First-principles data

According to r²SCAN, Pb2SeTe [Fd-3m] has an energy relative to the P4/mmm order of -27.46 meV/atom.

At the HSE level, Al5 As1 Ga1 P5 [P1] shows a calculated smallest direct gap of 2.236 eV and a hole mass (harmonic mean over directions) of 0.312 m_e.

At the WC level, Ag1 Br2 Cs1 I1 [I4/mmm] (remark: doubtful: it includes the strain energy of another functional's geometry) shows a formation energy of -1.0 eV/atom.

At the PET-OMat-S (machine-learned potential) level, Ba1 Rh3 Zn2 [P6/mmm] shows a shear modulus (Hill average) of 45.82 GPa, a Young's modulus (Hill average) of 119.9 GPa, an elastic constant C11 of 157.7 GPa, an elastic constant C12 of 77.38 GPa, an elastic constant C13 of 71.55 GPa and an elastic constant C33 of 182.7 GPa.

According to r²SCAN, Ba1 Fe1 Ge1 O6 [P312] (at the lattice parameters of BaRuGeO$_6$) has a mean distance to the nearest neighbour of 1.967 Å and a mean distance from the Fe site to its 6 nearest neighbours of 1.867 Å.

At the PET-OMat-S (machine-learned potential) level, CaAuAl4Ge2 [R-3m] shows a formation energy of -0.4 eV/atom.

At the GAM level, Ni4AgGa [Cmmm] shows a calculated band gap of 0.0 eV.

Experiment gives unstrained Pt3 V1 (Pm-3m) a volume of 14.49 Å³/atom (diffraction). At the GGA-PBEsol level, Pt3 V1 [Pm$\bar{3}$m] (+1% biaxial strain parallel to (001)) shows a volume of 15 Å³/atom.

At the HSE level, copper vanadium selenide [Pmn2$_1$] shows a calculated band gap of 0.8 eV.

According to HSE, Sc5Sb4Se [I4/m] (on the lattice of Sc5Sb4Te) has a density of states within about 0.2 eV of the Fermi level of 0.217 states/eV per atom.

According to r²SCAN, chalcopyrite cadmium silicon phosphide (-0.8% uniaxial deformation along [110]) has a volume of 21 Å³/atom.

According to GGA-PBEsol, Zr2Pd2InP [I-42d] (+1.5% biaxial strain in the (100) plane) has a volume of 20 Å³/atom.